Computed values

Cr2GeC MAX phase in P63/mmc, (0001) surface, ending in half a plane of Ge over Cr by r2SCAN => workfunction 5.32 eV
rutile CrO2(110), terminated by O over Cr2O2 by r2SCAN => workfunction 6.18 eV
AlB2-type HfB2(10-11) in No. 191, terminated by B over Hf by r2SCAN => workfunction 4.28 eV; vs expt.: HfB2 (P6/mmm): work function = 3.6 eV (298 K)
Ta2As in Pnnm, (100) surface, ending in 2 As over TaAs by r2SCAN => workfunction 4.52 eV
ZrRhGe in Pnma, (001) surface, ending in Rh over Ge by r2SCAN => workfunction 4.38 eV
InZnZrMg(010) in No. 47, terminated by MgIn over ZrZn by r2SCAN => workfunction 3.88 eV
GaMg3Sr(001) in No. 11, terminated by Mg over Sr by r2SCAN => workfunction 2.87 eV
MgCu2-type Pt2Ba(100), terminated by a half layer of Pt over Ba by r2SCAN => workfunction 2.84 eV
AgSbTe2(10-11) in No. 166, terminated by a half layer of Sb over Te by r²SCAN+rVV10 => workfunction 4.32 eV
L12-ordered IrMn3(110), terminated by a half layer of MnIr over 2 Mn by r2SCAN => workfunction 4.15 eV
Ti3SiN4(111) in No. 221, terminated by 4 N over Ti3Si by r2SCAN => workfunction 4.83 eV
CoSn-type SnFe(0001), terminated by a half layer of Sn over Fe3Sn by r2SCAN => workfunction 4.68 eV; vs expt.: SnFe (hexagonal kagome (alternating Fe3Sn and Sn2 layers), P6/mmm): work function = 4.1 eV (film, (0001) face, secondary electron cut-off photoemission)